{"formula": "Cu2PSe4", "sg": "I-42m", "xc": "PBEsol+D3(BJ)", "remark": "doubtful: it includes the strain energy of another functional's geometry", "formation energy per atom [eV atom⁻¹]": -0.01}
{"formula": "GeSn5C2", "sg": "Pmm2", "xc": "r²SCAN", "calculated E_gap [eV]": 0.00}
{"formula": "NaAgLiSb (sodium silver lithium antimonide)", "sg": "P63mc", "case": "under biaxial strain of +1% in the (0001) plane", "xc": "vdW-DF3-opt1", "strain energy per atom [meV atom⁻¹]": 1.072, "avg. in-plane stress (+ = tension) [GPa]": 0.881}
{"formula": "In2S (indium sulfide)", "sg": "Cmcm", "case": "under biaxial strain of -3% in the (001) plane", "xc": "r²SCAN", "remark": "without LO-TO splitting", "maximum zone-center phonon frequency (no LO-TO splitting) [cm⁻¹]": 200}
{"formula": "AgTi4SnC2 (silver titanium tin carbide)", "sg": "P-6m2", "xc": "PET-OMat-S (machine-learned potential)", "stiffness matrix element C44 [GPa]": 46.94, "Poisson's ratio (Voigt–Reuss–Hill average)": 0.279, "polycrystalline P-wave velocity [km/s]": 5.837, "aggregate shear-wave velocity V_S [km/s]": 3.231, "elastic-constant Debye temperature T_D [K]": 437.7}
{"formula": "ordered Cd0.5Zn0.5S0.5Se0.5", "sg": "P3m1", "case": "under biaxial strain of -0.8% in the (0001) plane", "xc": "HSE06", "calculated E_gap [eV]": 2.18, "experiment": "Cd0.5Zn0.5S0.5Se0.5 (wurtzite, P63mc): band gap = 2.43 eV (film, 300 K, optical transmission)"}
{"formula": "LuTaO4 (lutetium tantalum oxide)", "sg": "Cmc21", "xc": "HSE06", "bulk modulus B_0 [GPa]": 116}
{"formula": "ordered Ga0.625In0.375P", "sg": "P3m1", "xc": "r²SCAN", "lowest Γ-point phonon frequency excluding acoustic modes (imaginary reported as negative) [cm⁻¹]": 33.10}
{"formula": "TaRh2 intermetallic", "sg": "P63/mmc", "xc": "optPBE-vdW", "V/N [A^3/atom]": 15.6}
{"formula": "PtS4Se2Sn3Te2", "sg": "P1", "xc": "rVV10", "lowest Γ-point phonon frequency excluding acoustic modes (imaginary reported as negative) [cm⁻¹]": 52.44}
{"formula": "α-Li2O", "case": "(110) in-plane biaxial strain of +2.4%, no out-of-plane cell relaxation", "xc": "PBEsol", "static dielectric constant κ": 8.2, "experiment": "unstrained Li2O (Fm-3m): static permittivity = 6 (at 7-15 GHz, before irradiation, microwave cavity perturbation)"}
{"formula": "C2GaGeTa4", "sg": "P-6m2", "xc": "PET-OMat-S (machine-learned potential)", "formation energy per atom [eV atom⁻¹]": -0.54}
{"formula": "ordered SrRhGe0.5Si0.5", "sg": "P4mm", "xc": "PET-OMat-S (machine-learned potential)", "V/N [A^3/atom]": 24.9}
{"formula": "LaRu2Cu2C (lanthanum ruthenium copper carbide)", "sg": "P4/mmm", "xc": "PBEsol", "lowest Γ-point phonon frequency excluding acoustic modes (imaginary reported as negative) [cm⁻¹]": 101.1}
{"formula": "C2LiLuO6", "sg": "R-3", "case": "+0.8% uniaxial deformation along [0001]", "xc": "r²SCAN", "cell parameter a [Å]": 4.792, "cell parameter along the c axis [Å]": 15.74, "theoretical density [g/cm3]": 4.805, "avg. NN distance r_NN [Å]": 1.470, "minimum distance from Li to its nearest neighbors [Å]": 2.182, "longest Li–neighbour distance in the first coordination sphere [Å]": 2.182}
{"formula": "cubic BP", "case": "-2% uniaxial deformation along [110]", "xc": "PBE0", "calculated E_gap [eV]": 2.43, "experiment": "unstrained BP (F-43m): band gap = 2.1 eV"}
{"formula": "Na2S3SeSiSr", "sg": "P1", "case": "at the lattice parameters of SrAg2SiS3Se", "xc": "PBEsol", "avg. NN distance r_NN [Å]": 2.407, "average Na-site bond length (5 nearest neighbors) [Å]": 2.892}
{"formula": "PdIn4Sb (palladium indium antimonide)", "sg": "C2/m", "xc": "TM", "calculated E_gap [eV]": 0.00}
{"formula": "TaPdCu4 intermetallic", "sg": "F-43m", "xc": "r²SCAN", "room-temperature resistivity [μΩ-cm]": 41.3}
{"formula": "NbW3VC5 (niobium tungsten vanadium carbide)", "sg": "P3m1", "xc": "HSE06", "average DOS within approximately ±0.2 eV of the Fermi level [states/eV per atom]": 0.366}
{"formula": "GeSbSi", "sg": "P-3m1", "xc": "r²SCAN", "formation energy per atom [eV atom⁻¹]": 0.26}
{"formula": "MgLuScIn", "sg": "F-43m", "case": "on the lattice of MgLaScIn", "xc": "r²SCAN", "avg. NN distance r_NN [Å]": 3.259, "average Lu-site bond length (8 nearest neighbors) [Å]": 3.259}
{"formula": "LaInS3 (lanthanum indium sulfide)", "sg": "Pnma", "xc": "mBEEF", "formation energy per atom [eV atom⁻¹]": -1.53}
{"formula": "TiZr3N4", "sg": "Pmmm", "xc": "HSE06", "remark": "doubtful: it includes the strain energy of another functional's geometry", "formation energy per atom [eV atom⁻¹]": -1.80}